Calculated properties

## rutile SnO2 [P42/mnm]
LAK results
V/N: 12.2 Å^3/atom
observed: volume 11.97 Å³/atom (diffraction)

## monoclinic AuCuMn2Sb2 [Cm, monoclinic], +1% uniaxial strain along [001]
RPBE results
total magnetic moment per atom: 0.00 μB/atom

## Zr4S5Te3 [Pm]
PBE+D3(BJ) results
average Zr-site bond length (first coordination sphere): 2.571 Å

## GeSe2Sn, sheet, +2% biaxial strain in its plane
DFT (PBEsol) results
hole effective mass m_h* harmonically averaged over directions: 0.197 m_0
ΔE vs. the undeformed cell: 6.309 meV/atom
mean in-plane stress (σ_xx + σ_yy)/2 (negative in compression): 1.166 N/m

## rhombohedral barium hexafluorostannate [R-3, rhombohedral]
DFT (PBE) results
calculated E_g: 5.55 eV

## TlGeI3 [R3m]
DFT (r2SCAN) results
hole effective mass m_h* harmonically averaged over directions: 0.188 m_0

## trigonal Al2GaIn3Sb6 [P3m1, trigonal]
PET-OMAD-S (machine-learned potential) results
formation energy per atom: -0.08 eV/atom

## GeSiO4 [C2221], +0.5% biaxial strain in the (010) plane
DFT-LDA results
calculated E_g: 4.25 eV

## monoclinic AlGa2InP4 [Cm, monoclinic]
GLLB-SC results
calculated direct band gap: 2.511 eV

## Cl8CoLi6 Suzuki phase
DFT (r2SCAN) results
remark: doubtful
DOS near E_F (about ±0.4 eV): 0.256 states/eV per atom
DOS spin polarization near E_F: -99.88 %

## cubic GeI3Na [Pm-3m, cubic]
DFT-LDA results
V/N: 37.6 Å^3/atom

## spinel Ni2O4Zn, +3.6% biaxial strain in the (111) plane
DFT (PBE) results
total magnetic moment per atom: 0.29 μB/atom

## orthorhombic nickel monosilicide [Pmmn, orthorhombic], +1.5% biaxial strain in the (001) plane
DFT (PBE) results
DOS near E_F (about ±0.2 eV): 0.300 states/eV per atom
avg. Fermi velocity v_F: 5.690 10⁵ m/s
ΔE vs. the undeformed cell: 4.793 meV/atom
mean in-plane normal stress in the tension-positive convention: 4.365 GPa

## MoSe4W, sheet
HSE06@PBE results
VBM depth below vacuum: 5.34 eV

## orthorhombic sodium germanate [Cmc2_1, orthorhombic]
DFT (PBEsol) results
electron effective mass: 0.42 m_0

## trigonal lithium zirconium nitride [P-3m1, trigonal], +3% uniaxial strain along [11-20], other dimensions held
GLLB-SC results
calculated E_g: 3.48 eV

## tetragonal Al2GaInN4 [P-42m, tetragonal], at 2.5 GPa
GW (G0W0@PBEsol) results
calculated direct band gap: 2.804 eV

## AlH3 [Pnnm], -1% uniaxial strain along [100]
DFT (PBEsol) results
frequency of the lowest Γ-point optical mode (negative values denote imaginary frequencies): 112.2 cm⁻¹
ε_∞ (isotropic average): 4.248

## monoclinic Si5Sn [P2_1/m, monoclinic]
DFT-LDA results
V/N: 21.9 Å^3/atom

## tetragonal ISbSn2 [P4/mmm, tetragonal]
PET-MAD-S 1.6 (machine-learned potential) results
frequency of the lowest Γ-point optical mode (negative values denote imaginary frequencies): -93.57 cm⁻¹

## monoclinic Bi3InSeTe5 [Cm, monoclinic]
DFT-LDA results
V/N: 30.7 Å^3/atom

## FeB-type PtY [Pnma, orthorhombic]
PET-MAD-S 1.6 (machine-learned potential) results
V/N: 22.0 Å^3/atom

## trigonal Ca2ClP [P3m1, trigonal]
DFT (PBEsol) results
remark: without LO-TO splitting
highest phonon wavenumber at q = 0 (without LO–TO splitting): 270 cm⁻¹

## tetragonal NbO6Rb2Ta [P4/mmm, tetragonal]
WC results
calculated direct band gap: 1.913 eV